Calculated properties

| Crystal | Symmetry | System | Method | Atomic volume [A^3/atom] | measured |
|---|---|---|---|---|---|
| RuAs3 | Im-3, #204 | - | DFT (PBE) | 19.7 | - |
| Y3BeB5 | P-62m | - | DFT (PBE) | 12.8 | - |
| CsCo3S4 | Ima2, #46 | - | r2SCAN meta-GGA | 26.2 | - |
| LiMn2SbTe | P4mm | - | r2SCAN meta-GGA | 25.5 | - |
| Ga4HfO8 | C2/m, #12 | - | HSE06 hybrid DFT | 11.7 | - |
| Ni4ZnP3 | Pm, #6 | - | r2SCAN meta-GGA | 12.1 | - |
| CaRuCuGa | R3m | - | r2SCAN meta-GGA | 19.6 | - |
| Ba4SrTl2Bi | I4/mcm, #140 | - | r2SCAN+rVV10 | 41.6 | - |
| TlV3O6(SeO3)2 | P63, #173 | - | r2SCAN+rVV10 | 13.5 | volume = 13.96 Å³/atom (296 K, diffraction) |
| NaCl-type YSe | - | - | r2SCAN+rVV10 | 23.6 | volume = 23.19 Å³/atom (diffraction) |
| Cs3Mo2Br3Cl6 | R3m, #160 | - | r2SCAN+U+rVV10 | 30.6 | - |
| Cr4FeGaSi2 | I4/mcm, #140 | - | DFT (PBEsol) | 11.7 | - |
| Rb2CrCl4 | Cmce, #64 | - | r2SCAN+rVV10 | 28.3 | Rb2CrCl4 (I4/mmm): volume = 29.78 Å³/atom (diffraction) |
| rock-salt YbO | - | no spin | DFT (PBE) | 14.0 | YbO (Fm-3m): volume = 14.35 Å³/atom (diffraction) |
| TaTe2 | Cm | - | r2SCAN+rVV10 | 27.4 | TaTe2 (C2/m): volume = 26.32 Å³/atom (diffraction) |
| Na2WTcO6 | P2/c, #13 | - | r2SCAN+U | 11.3 | - |